Ga6In2SSe7 (No. 156) (-0.5% biaxial strain in the (0001) plane) was studied in PET-MAD-S 1.6+D3(BJ) (machine-learned potential), where its volume equals 25.0 Å³ per atom.

calcium molybdenum oxide (CaMo2O5) (No. 11) was studied in DFT-r2SCAN, where its volume equals 12.9 Å³ per atom.

Within rMS-RPBEl, strontium silver cadmium phosphide (Sr3Ag2Cd2P4) (No. 164) is found to have a computed band gap of 0.18 eV.

NbV2Au3 intermetallic (No. 123) was studied in DFT-r2SCAN (remark: doubtful: the average over energy may be far from the value at the Fermi level itself, and can even change the other way), where its density of states within about 0.2 eV of the Fermi level equals 1.002 states/eV per atom.

Within TASK, InB4Sb5 (Imm2) is found to have a density of states within about 0.2 eV of the Fermi level of 0.044 states/eV per atom.

Within SevenNet-0 (machine-learned potential), B2Ir2LaN (No. 139) (+0.8% uniaxial strain along [001]) is found to have a volume of 13.2 Å³ per atom.

Within DFT-HSE06, VMo3 intermetallic (No. 225) (on the lattice of NbMo3) is found to have a density of states within about 0.2 eV of the Fermi level of 0.407 states/eV per atom and a mean Fermi velocity of 7.677 10⁵ m/s.

Within DFT-r2SCAN, BaGeS2 (No. 6) is found to have a hole mass (harmonic mean over directions) of 1.287 m_e.

Within DFT-HSE06, Ni5Al3 intermetallic (No. 65) (+3% biaxial strain in the (010) plane) is found to have a lowest optical phonon at the zone centre (negative if imaginary) of 109.0 cm⁻¹.

Within BEEF-vdW, CSi (No. 187) is found to have a computed smallest direct gap of 2.119 eV. When CSi (3C, F-43m) is measured, the smallest direct gap is 6.0 eV (298 K).

BaLa (P-3m1) was studied in WC (remark: doubtful), where its mean Fermi velocity equals 2.261 10⁵ m/s.

Within DFT-r2SCAN, TaIrRhZn intermetallic (No. 119) (+0.75% uniaxial strain along [001]) is found to have a lowest optical phonon at the zone centre (negative if imaginary) of 132.3 cm⁻¹.

CCl2F2 (No. 43) (at 3 GPa) was studied in HSE06+D3(BJ), where its computed band gap equals 7.31 eV.

hafnium zirconium niobium telluride (HfZrNbTe6) (No. 156) was studied in DFT (LDA), where its density of states within about 0.2 eV of the Fermi level equals 0.498 states/eV per atom.

CuAl2-type NiZr2 was studied in DFT-PBEsol, where its volume equals 17.7 Å³ per atom. Experimentally, it has a volume of 18.47 Å³/atom (diffraction).

HfTiMoAu intermetallic (No. 99) was studied in r²SCAN+rVV10, where its mean Fermi velocity equals 3.973 10⁵ m/s.